Compound & Symmetry & Case & Functional & Remark & Result & experimental value \\
\hline
HfTe2 & P-3m1 & - & PBE+D3(BJ) & without LO-TO splitting & maximum zone-center phonon frequency (no LO-TO splitting) 184 cm⁻¹ & - \\
AlP (aluminum phosphide) & P6₃/mmc & - & PBEsol & - & near-Fermi-level density of states (DOS, window half-width ≈ 0.2 eV) 0.168 states/eV per atom & - \\
tetragonal diplatinum silicide & - & +2.4% uniaxial strain along [100] & CHGNet 0.3.0 (machine-learned potential) & doubtful & strain energy per atom 2.409 meV atom⁻¹; uniaxial stress (+ tensile, − compressive) 1.733 GPa & - \\
Ba4Ti3O10 & Cmce & -2.25% uniaxial strain along [010] & PBEsol & - & cell length a 5.656 angstrom; lattice parameter b 5.524 angstrom; c-axis length 29.37 angstrom; density 6.174 g/cm³; average distance from each atom to its closest neighbor 2.144 angstrom; shortest Ba–neighbor distance in the first coordination shell 2.734 angstrom & - \\
ordered PbS₀.₅Se₀.₅ & - & two-dimensional (2D) nanosheet & LDA & - & mean 2D Young's modulus 43.00 N/m & - \\
FePdB2 & Pmc21 & on the lattice of FeCoB2 & PBEsol & doubtful & near-Fermi-level density of states (DOS, window half-width ≈ 0.2 eV) 0.167 states/eV per atom & - \\
ScNbO4 & Pmn21 & - & PBEsol & - & average volume per atom 11.3 Å³ per atom & - \\
Pb₃Si₅C₄Ge₄ & Pm & - & r²SCAN & doubtful: it includes the strain energy of another functional's geometry & formation energy per atom 0.49 eV atom⁻¹ & - \\
Al₂YLuO₆ & Imm2 & - & r²SCAN & doubtful & harmonic mean of the directional hole effective masses 1.053 m_e & - \\
Ti₃SrBa₂O₉ & Cm & +2.25% biaxial strain in the (001) plane & PBEsol & - & strain energy per atom 5.806 meV atom⁻¹; avg. in-plane stress (+ = tension) 3.526 GPa & - \\
rutile GeO2 & P42/mnm & +0.5% biaxial strain in the (001) plane & PBEsol & - & lowest ω_opt(Γ) (< 0 if imaginary) 151.9 cm⁻¹; relative permittivity εr (electronic contribution, averaged over directions) 4.424; zero-frequency electronic refractive index (directional average) 2.103 & unstrained GeO2 (P42/mnm): electronic permittivity = 4.4 (along c); unstrained GeO2 (crystalline, 6-coordinated Ge, P42/mnm): refractive index = 2.016 (at 589 nm, mean over crystal directions if anisotropic) \\
CrB-type strontium monosilicide & - & -1.2% biaxial strain in the (100) plane & LDA & - & calculated VBM–CBM gap 0.00 eV & - \\
Co₇PtGe₇Si & Cm & - & MACE-MPA-0 (machine-learned potential) & - & bulk modulus B 153 GPa & - \\
ordered In₀.₄Ga₀.₆As & R3m & +1% biaxial strain in the (0001) plane & PBEsol & - & out-of-plane strain normal to (0001) -0.525 % & - \\
Fe2Pt3Co3 & P4mm & +0.8% biaxial strain in the (001) plane & PBEsol & - & net spin moment 1.46 μ_B/atom & - \\
Ni₄Fe₃Mn & I4/mmm & +1.5% uniaxial strain along [001] & PBE & - & calculated VBM–CBM gap 0.00 eV & - \\
BaO (barium oxide) & P4/nmm & on the lattice of PbO & LDA & - & calculated VBM–CBM gap 2.18 eV & unstrained BaO (Fm-3m): band gap = 3.95 eV \\
Sr2HgB2O6 & R-3m & -2% biaxial strain in the (0001) plane & LAK & - & electron effective mass 0.40 m_e & - \\
wurtzite gallium arsenide & P6₃mc & - & MACE-MPA-0 (machine-learned potential) & without LO-TO splitting & maximum zone-center phonon frequency (no LO-TO splitting) 245 cm⁻¹ & GaAs (P63mc): highest zone-centre phonon = 267 cm⁻¹ (nanostructure, Raman scattering at room temperature) \\
ZrMg₄N₄ & P4̄3m & - & PBE & - & static dielectric constant 12.2 & - \\
Cd4SSe2Te & P3m1 & -0.5% biaxial strain in the (0001) plane & PET-OMat-S (machine-learned potential) & - & average volume per atom 30.3 Å³ per atom & - \\
SnTiBiLiO₆ & R3 & - & revTPSS & - & calculated min. direct gap 2.396 eV & - \\
ordered W₀.₃₇₅Mo₀.₆₂₅ & Cmm2 & - & PBEsol & - & near-Fermi-level density of states (DOS, window half-width ≈ 0.2 eV) 0.588 states/eV per atom & - \\
Bi2Sr2MgCu2O8 & I4/mmm & at 4.5 GPa & PBE+D3(BJ) & doubtful & near-Fermi-level density of states (DOS, window half-width ≈ 0.4 eV) 0.162 states/eV per atom & - \\
WTiSe₂ & P3̄m1 & - & PET-OMat-S (machine-learned potential) & - & average volume per atom 16.9 Å³ per atom & - \\
Fe₄HfSc & F4̄3m & - & PBE & - & net spin moment 1.01 μ_B/atom & - \\
InP (indium phosphide) & P6₃/mmc & - & PBE & - & near-Fermi-level density of states (DOS, window half-width ≈ 0.2 eV) 0.366 states/eV per atom; avg. Fermi velocity vF 6.510 10⁵ m/s; energy relative to wurtzite 298.9 meV atom⁻¹ & - \\
Ca₂Na₃Cl₇ & I4/mmm & - & LDA & - & electron effective mass 0.51 m_e & - \\
LiSbS₂ & P3̄m1 & - & rSCAN & doubtful: it includes the strain energy of another functional's geometry & formation energy per atom -0.71 eV atom⁻¹ & - \\
ordered AuGa₀.₅Al₁.₅ & Pmmm & at 9 GPa & MS2 & - & calculated VBM–CBM gap 0.00 eV & - \\
CoSeO₄F & C2/c & - & PBE+U & - & cell length a 7.550 angstrom; lattice parameter b 7.519 angstrom; c-axis length 7.419 angstrom; ∠(a, c) of the conventional cell 119.4 deg & - \\
NiPd₂PtSi₄ & Pm & -0.75% biaxial strain in the (001) plane & SevenNet-l3i5 (machine-learned potential) & - & strain energy per atom 0.791 meV atom⁻¹; avg. in-plane stress (+ = tension) -1.147 GPa & - \\